First-principles data

CaHfCo₅Ni₅ (space group Cmm2, no. 35), uniaxial strain ε = -1.2% along [010] by PET-OMat-S (machine-learned potential) -> energy relative to the unstrained structure 0.984 meV atom⁻¹, uniaxial stress (+ tensile, − compressive) -2.044 GPa
AlInGa₂S₆ (space group R3, no. 146) by PBEsol -> directionally averaged hole effective mass (harmonic mean) 0.607 m0
anatase-type ZrO₂ by HSE06 -> calculated E_g (direct) 5.809 eV [lab value: ZrO2 (monoclinic, P21/c): smallest direct gap = 5.3 eV (electron energy loss spectroscopy)]
CuPt-ordered GaP₀.₅As₀.₅, (0001) biaxial strain, ε = +2% by SCAN -> energy relative to the unstrained structure 9.764 meV atom⁻¹, average in-plane stress (σ_xx + σ_yy)/2 (tensile > 0) 3.516 GPa
SrPd₂As₂ (space group I4/mmm, no. 139), under 2 GPa by PBE -> wavenumber of the lowest-lying optical phonon at the Brillouin zone centre (negative if imaginary) 38.61 cm⁻¹
bcc Ni by WC -> net spin moment 0.57 μB per atom [lab value: Ni (bcc, Im-3m): saturation moment per atom = 0.52 μB (film under 3.5 nm thick on GaAs(001))]
Sr₂ZrRuO₆ (space group I4/m, no. 87), uniaxial strain ε = +1.2% along [100] by SevenNet-0 (machine-learned potential) -> energy relative to the unstrained structure 0.876 meV atom⁻¹, uniaxial stress (+ tensile, − compressive) 1.742 GPa
ordered Sn₀.₅Si₀.₅O₂ (space group P4̄2₁m, no. 113) by LAK -> atomic volume 9.9 Å³/atom